{"compound": "hexagonal InAg", "space_group": "P-6m2", "system": "(11-20)-oriented surface, film thickness 8.1 Å", "method": "WC", "E_vac − E_F [eV]": 4.06}
{"compound": "tetragonal ScLuP2", "space_group": "P4/mmm", "system": "(110)-oriented surface, film thickness 10.9 Å", "method": "LAK", "E_vac − E_F [eV]": 4.31}
{"compound": "C15 MgZn2", "space_group": "Fd-3m", "system": "Ga substituting for Zn, 1 in 16", "method": "PBE", "remark": "doubtful", "substitutional energy [eV]": 0.26}
{"compound": "monoclinic ZnMgLi4SiGeO8", "space_group": "Pm", "method": "vdW-DF", "remark": "doubtful", "hole effective mass (harmonic mean over directions) [mₑ]": 3.106}
{"compound": "Cr3Si-type AlMo3", "system": "neutral vacant Al site (VAl), aluminum-rich, 32 atoms/cell", "method": "PET-OMat-S (machine-learned potential)", "ΔE_f [eV]": 3.58}
{"compound": "CrOCl", "space_group": "Pmmn", "system": "sheet, 3 layers", "method": "r²SCAN", "electron affinity χ [eV]": 4.94}
{"compound": "rock-salt HfN", "space_group": "Fm-3m", "system": "(001) surface, 9.1 Å film", "method": "r²SCAN", "density of states within about 0.2 eV of the Fermi energy [states/eV per atom]": 0.449}
{"compound": "monoclinic Ga3InP2As2", "space_group": "Cm", "system": "(010)-oriented surface, film thickness 8.0 Å", "method": "HSE06@PBE", "calculated E_g (direct) [eV]": 2.136}
{"compound": "monoclinic PdPtSi2", "space_group": "P2_1/m", "method": "SevenNet-l3i5 (machine-learned potential)", "V/N [Å^3/atom]": 15.3}
{"compound": "orthorhombic SiSn", "space_group": "Amm2", "system": "(010)-oriented surface, 10.7 Å film with H-terminated surfaces", "method": "PBE", "slab thickness between the outermost non-H nuclei [angstrom]": 8.751, "closest contact distance among atoms other than hydrogen [angstrom]": 2.369}
{"compound": "trigonal CuAgCo", "space_group": "P3m1", "method": "MACE-MPA-0 (machine-learned potential)", "remark": "not the ground state", "V/N [Å^3/atom]": 13.8}
{"compound": "In2Ga2AlP5", "space_group": "R3m", "system": "(11-20) surface, 7.9 Å film", "method": "PBEsol", "calculated E_g (direct) [eV]": 1.564}
{"compound": "tetragonal WSi2", "space_group": "I4/mmm", "system": "under -1.2% of biaxial strain in the (001) plane", "method": "TPSS", "density of states within about 0.4 eV of the Fermi energy [states/eV per atom]": 0.136}
{"compound": "Pb3HgSeTe3", "space_group": "Amm2", "system": "(010) surface, 6.1 Å film", "method": "PBE", "electron affinity χ [eV]": 3.67}
{"compound": "trigonal InScNBi", "space_group": "P3m1", "system": "(11-20)-oriented surface, film thickness 5.3 Å", "method": "PBE", "remark": "doubtful: the cells may differ in a second way, such as a distortion that only some of them made, so their differences needn't come from the stated change", "density of states within about 0.2 eV of the Fermi energy [states/eV per atom]": 0.287}
{"compound": "hexagonal rhodium monogermanide", "space_group": "P6_3mc", "system": "(11-20)-oriented surface, film thickness 5.6 Å", "method": "PBE", "mean nearest-neighbour distance [angstrom]": 2.455, "slab thickness between the outermost nuclei [angstrom]": 2.916, "shortest interatomic distance [angstrom]": 2.416}
{"compound": "ferroelectric sodium nitrite", "method": "SevenNet-0 (machine-learned potential)", "formation energy per atom [eV atom⁻¹]": -0.93, "experiment": "formation enthalpy -359 kJ/mol (rhombic, 298 K)"}
{"compound": "monoclinic Ti2Pb2P3F3", "space_group": "P2/m", "system": "C-for-P substitution (CP) (site 1 of 2), sublattice concentration 1/9", "method": "PBEsol", "unit cell dimension a [angstrom]": 3.906, "b lattice parameter [angstrom]": 8.844, "unit-cell edge length c [angstrom]": 4.911, "average distance from the dopant site to its 2 nearest neighbors [angstrom]": 1.974, "atomic volume change ΔΩ/Ω_0 [%]": -1.985}
{"compound": "L10 NiFe", "method": "PBEsol", "V/N [Å^3/atom]": 10.9, "experiment": "volume 11.49 Å³/atom (diffraction)"}
{"compound": "rhombohedral Zn5SeTe4", "space_group": "R3m", "system": "(11-20)-oriented surface, film thickness 4.2 Å", "method": "r²SCAN", "surface energy σ [J m⁻²]": 0.25}
{"compound": "cubic Cd2RbCsBr6", "space_group": "Fm-3m", "method": "AM05", "electron effective mass m* [mₑ]": 0.13}
{"compound": "high-temperature clinoenstatite (MgSiO3)", "space_group": "C2/c", "method": "PBEsol", "shortest interatomic distance [angstrom]": 1.602}
{"compound": "tetragonal InScYN3", "space_group": "I4mm", "method": "PBE", "formation energy per atom [eV atom⁻¹]": -1.06}
{"compound": "hexagonal MoTiN2", "space_group": "P-6m2", "system": "(11-20)-oriented surface, film thickness 8.5 Å", "method": "LDA", "density of states within about 0.2 eV of the Fermi energy [states/eV per atom]": 0.516}
{"compound": "hexagonal SnNaP", "space_group": "P6_3mc", "system": "(11-20)-oriented surface, film thickness 7.9 Å", "method": "r²SCAN", "mean nearest-neighbour distance [angstrom]": 2.643, "slab thickness between the outermost nuclei [angstrom]": 6.226, "shortest interatomic distance [angstrom]": 2.519}
{"compound": "zirconium monosilicide", "system": "slab cut parallel to the (010) plane, around 10 Å in thickness", "method": "revPBE", "remark": "doubtful", "density of states within about 0.2 eV of the Fermi energy [states/eV per atom]": 0.372}
{"compound": "tsumoite (bismuth monotelluride)", "system": "Se-for-Te substitution (SeTe) (site 2 of 3), with 16.7% selenium", "method": "r²SCAN", "calculated width of the largest electronic gap close to E_F [eV]": 0.264, "calculated E_LUMO − E_HOMO [eV]": 0.264}
{"compound": "cubic CoSr2H6", "space_group": "Fm-3m", "method": "PBEsol", "density of states within about 0.4 eV of the Fermi energy [states/eV per atom]": 0.189}
{"compound": "trigonal YAuS2", "space_group": "P3m1", "system": "(11-20)-oriented surface, film thickness 8.8 Å", "method": "PET-OMAD-S (machine-learned potential)", "remark": "doubtful: the cells may differ in a second way, such as a distortion that only some of them made, so their differences needn't come from the stated change", "surface energy σ [J m⁻²]": 0.24}
{"compound": "orthorhombic indium(II) sulfide", "system": "neutral vacant In site (VIn), indium-rich, 32 atoms/cell", "method": "PET-MAD-S 1.6 (machine-learned potential)", "remark": "doubtful: it relaxed to a cell whose proportions differ from the given one's by over 8%", "ΔE_f [eV]": 3.27}
{"compound": "Li2CdSiGe2", "space_group": "R3m", "method": "PBE", "formation energy per atom [eV atom⁻¹]": -0.10}
{"compound": "tetragonal GaIn2AlAs4", "space_group": "P-42m", "method": "LDA", "formation energy per atom [eV atom⁻¹]": -0.29}